DFT results

1. rhombohedral potassium niobium oxide (space group No. 160), (0001) plane strained biaxially by +2%, remaining dimensions unchanged: DFT (r2SCAN) (remark: without LO-TO splitting) top optical phonon 596 cm⁻¹ [observed: unstrained KNbO3 (R3m): highest zone-centre phonon = 600 cm⁻¹ (A1(TO) frequency)]
2. cubic RhRu (space group No. 221), in the unit cell of RhAl: TPSS density of states within about 0.2 eV of the Fermi level 2.057 states/eV per atom, mean Fermi velocity 3.135 10⁵ m/s
3. rhombohedral Ti₃C (space group No. 167), in the unit cell of Ti₃O: WC density of states within about 0.2 eV of the Fermi level 0.805 states/eV per atom
4. Cu3AsS4 (space group Pmn21), +0.5% biaxial strain in the (100) plane: HSE12s volume 18.7 Å³ per atom [observed: unstrained Cu3AsS4 (Pmn21): volume = 18.27 Å³/atom (diffraction)]